Calculated properties

O7P2Si (space group P6_3/m, No. 176), (0001) biaxial strain, ε = -2%
functional: PBEsol
computed minimum direct band gap: 6.126 eV

MoS3SeW, freestanding sheet, +2% in-plane uniaxial strain perpendicular to the shortest lattice vector, other dimensions fixed
functional: PBEsol
remark: doubtful
orientationally averaged effective hole mass (harmonic average): 0.488 m0

PbSSeSn (space group Pm, No. 6)
functional: rev-vdW-DF2
ρ: 6.742 g/cm^3
avg. NN distance rNN: 2.754 Å
unit-cell edge length a: 4.369 Å
b lattice parameter: 4.213 Å
c lattice constant: 11.69 Å
β (conventional cell): 90.05 °

rutile O2Sn (space group P4_2/mnm, No. 136), shear strain of +2.25% between the [110] and [001] directions
functional: evGW@r2SCAN
computed minimum direct band gap: 3.610 eV
observed: unstrained O2Sn (rutile, P42/mnm): band gap = 3.62 eV (298 K)

RuScTi (space group P-62m, No. 189)
functional: PBEsol
E_f: -0.4 eV per atom

CsUAgS3 (space group Cmcm)
functional: r2SCAN+SOC
net magnetic moment μ: 0.3 μB/atom

B4CrV (space group Pmma, No. 51), lattice fixed to that of VWB4
functional: r2SCAN
DOS within ~0.4 eV of EF: 0.357 states/eV per atom
spin polarization near EF: 20.16 %
isotropic shear modulus μ (Hill approximation): 189.3 GPa
Hill-averaged Young's modulus: 433.1 GPa
largest local magnetic moment (spin contribution): 2.322 μB
νH: 0.144

V2Pd2GeSi (space group Pmc21)
functional: HSE06
remark: doubtful
E_f: -0.7 eV per atom

BiPd5 (space group Cmme, No. 67)
functional: PBEsol
volume per atom: 16 Å³/atom

NaNbO6W (space group P-42_1m, No. 113), (001) biaxial strain, ε = +0.5%
functional: GLLB-SC
orientationally averaged effective hole mass (harmonic average): 4.989 m0

Bi2HgO4 (space group C2/m, No. 12)
functional: r2SCAN
remark: doubtful
orientationally averaged effective hole mass (harmonic average): 1.821 m0

Pt3S4Se4Ti (space group P3m1, No. 156), at a pressure of 1 GPa
functional: GFN1-xTB (tight binding)
remark: doubtful: it relaxed to a cell whose proportions differ from the given one's by over 8%
DOS within ~0.4 eV of EF: 0.868 states/eV per atom

As2CSc4 (space group I4/mmm, No. 139), lattice fixed to that of Sc4CSb2
functional: HSEsol
computed band gap: 0.0 eV

Pb5Se6Sn (space group P-3m1, No. 164), (11-20) biaxial strain, ε = +3%
functional: SevenNet-0 (machine-learned potential)
volume per atom: 31 Å³/atom

Li6UO6 (space group R-3)
functional: r2SCAN
remark: without LO-TO splitting
highest-frequency Γ mode without LO–TO splitting: 719 cm-1

Pt4Rh3 (space group Immm, No. 71)
functional: MGGAC
DOS within ~0.2 eV of EF: 1.676 states/eV per atom

LaAlOSe2 (space group P4/nmm)
functional: r2SCAN
E_f: -2.2 eV per atom

CaNaSb (space group F-43m, No. 216)
functional: r2SCAN50
computed minimum direct band gap: 4.382 eV
median energy of optical excitations: 6.378 eV

Ag2Zn5Al (space group I4/mmm), started as I4mm
functional: r2SCAN
E_f: 0.0 eV per atom

AlCuF4 (space group P-43m, No. 215)
functional: PBEsol
volume per atom: 14 Å³/atom

K2NiF4-type Ca2GeO4, (100) in-plane biaxial strain of +1.5%, no out-of-plane cell relaxation
functional: PBEsol+D3
electron effective mass: 0.40 m0

SSe7V4 (space group P3m1, No. 156), spin-paired calculation
functional: HSE06+D3(BJ)
computed band gap: 0.0 eV

TaTiCo10 (space group Pmmm)
functional: r2SCAN
remark: doubtful
ρ: 9.795 g/cm^3
avg. NN distance rNN: 2.450 Å
unit-cell edge length a: 3.525 Å
b lattice parameter: 3.574 Å
c lattice constant: 11.01 Å
⟨dNN⟩ (Co site, 12-fold coordination): 2.531 Å

Ba3Cr2O8 (space group R-3m, No. 166)
functional: LDA
DOS within ~0.4 eV of EF: 0.405 states/eV per atom
spin polarization near EF: 92.21 %
largest local magnetic moment (spin contribution): 0.837 μB

Mn2Ni5Si (space group Pbam, No. 55)
functional: r2SCAN
E_f: -0.4 eV per atom

BiHf4Pd4Sb3 (space group Fmm2, No. 42)
functional: HSE06+D3(BJ)
volume per atom: 21 Å³/atom

CsYMnCl6 (space group P312)
functional: HSE06
computed band gap: 5.5 eV

CrI6LiRb2 (space group P-3m1, No. 164), (0001) biaxial strain, ε = -1.5%
functional: PBEsol+DMFT
max. long-lived d moment (PM state): 3.328 μB
max. instantaneous d moment: 3.514 μB

BaBi2 (space group Cmcm, No. 63)
functional: r2SCAN
DOS within ~0.2 eV of EF: 0.276 states/eV per atom
energy per atom referenced to the P21/m structure: 34.79 meV per atom

4H-SZn, initial structure: P63mc
functional: PBEsol
remark: without LO-TO splitting
highest-frequency Γ mode without LO–TO splitting: 338 cm-1
observed: SZn (F-43m): highest zone-centre phonon = 277 cm⁻¹ (Raman scattering at room temperature)

OSbTe (space group I4/mmm, No. 139)
functional: HSE06
remark: doubtful: it includes the strain energy of another functional's geometry
E_f: -0.5 eV per atom

IrO8Ti2W (space group Cmm2, No. 35)
functional: LDA
DOS within ~0.4 eV of EF: 0.242 states/eV per atom